Calculated properties

According to DFT (r2SCAN), IrAlO4 (space group P2_1/c, no. 14) has a bulk modulus B0 of 248 GPa.

At the r²SCAN+rVV10 level, the (3 1 0) ZrGe2O6 surface (space group Pbcn, no. 60) shows a specific surface energy of 1.66 J/m².

According to r²SCAN+rVV10, VIrSb4C6O6F26 (space group P1, no. 1) (remark: the magnetic order is undecided) has a maximum local magnetic moment of 1.27 μ_B, a magnetic polarization J of 0.04 T and an energy advantage of parallel spin alignment over the best alternative arrangement of 0.0 meV per magnetic atom.

At the DFT (r2SCAN) level, pyrochlore calcium pyrotantalate shows a heat of formation of -3.32 eV per atom.

At the DFT (r2SCAN) level, V2MoRu (space group Fm-3m) shows a total magnetic moment per atom of 0.00 μB/atom.

According to hybrid DFT (HSE06), Y15VSe16S16 (space group P1) has a computed bandgap of 2.05 eV.

At the DFT (r2SCAN) level, AcGe2 (space group I4_1/amd, no. 141) shows a heat of formation of -0.71 eV per atom.

At the r²SCAN+rVV10 level, SrB2S4 (space group R-3, no. 148) shows a heat of formation of -1.09 eV per atom.

According to DFT (r2SCAN), BaCa7F16 (space group Fm-3m) has a heat of formation of -4.21 eV per atom.

According to r²SCAN+rVV10, InLiTeSe (space group I2_12_12_1, no. 24) has a total magnetic moment per atom of 0.00 μB/atom.

At the the study of a defect (r²SCAN, against HSE06's band edges) level, Cr replacing B in AgBSe2 (space group I-42d, no. 122) shows a defect formation enthalpy at mid-gap EF under the growth conditions most favourable to the defect of 0.90 eV.

When ZnV2O6 (C2) is measured, the volume is 11.07 Å³/atom (diffraction). According to r²SCAN+U, columbite-type zinc metavanadate has a cell volume per atom of 10.0 Å^3/atom.

At the r²SCAN+rVV10 level, the (1 1 0) SiC6As2H18Cl4 surface (space group P2_1/c, no. 14) shows a specific surface energy of 0.15 J/m².

According to r²SCAN+U, scaled to measurement, Na2Mg5P4O16 (space group P-1, no. 2) has a Mn²⁺ emission energy (r2SCAN+U) of 1.89 eV.

In experiments on MgSe (zincblende, F-43m), the band gap is 4.0 eV. According to hybrid DFT (HSE06), B1 magnesium selenide has a computed bandgap of 2.68 eV.

At the r²SCAN+rVV10 level, rock-salt SrTe (space group Fm-3m) shows a heat of formation of -2.04 eV per atom.